Calculated properties

Compound	Symmetry	Case	Functional	Result	observed
NiIn₄Cu₂	I4/mmm	-	SevenNet-0 (machine-learned potential)	lowest optical phonon at the zone centre (negative if imaginary) -53.01 cm⁻¹	-
MgWS₄	P2/c	-1.5% isotropic strain within the (100) plane	DFT-r2SCAN	lowest optical phonon at the zone centre (negative if imaginary) 39.31 cm⁻¹	-
Ca₂AuAg	P4/mmm	-	DFT-HSE06	lowest optical phonon at the zone centre (negative if imaginary) 32.10 cm⁻¹	-
alpha-quartz silicon(IV) oxide	P3₂21	-	DFT-r2SCAN	lowest optical phonon at the zone centre (negative if imaginary) 129.2 cm⁻¹; mean electronic relative permittivity 2.383; long-wavelength refractive index (mean over directions) 1.544; birefringence (extraordinary less ordinary index) 0.009	electronic permittivity = 2.4 (α-quartz), refractive index = 1.5442 (quartz, at 589 nm, 293 K), size of the birefringence = 0.009 (quartz (amethyst), single crystal)
wurtzite GaP	P63mc	at 0.5 GPa	DFT-r2SCAN	lowest optical phonon at the zone centre (negative if imaginary) 81.36 cm⁻¹; mean electronic relative permittivity 9.166; long-wavelength refractive index (mean over directions) 3.028	GaP (F-43m) at ambient pressure: electronic permittivity = 9.091, refractive index = 3.0379 (at 2000 nm, minimum deviation in a prism)
Cd3PClI2	Pm	-	HSE12s	lowest optical phonon at the zone centre (negative if imaginary) 25.64 cm⁻¹	-
tetragonal tungstia	P4/ncc	uniaxially strained by -1.5% along [110]	PET-OMAD-S (machine-learned potential)	lowest optical phonon at the zone centre (negative if imaginary) -37.54 cm⁻¹	-
GaAlAsSb	Pmc2₁	-0.5% isotropic strain within the (100) plane	DFT-r2SCAN	lowest optical phonon at the zone centre (negative if imaginary) 53.08 cm⁻¹	-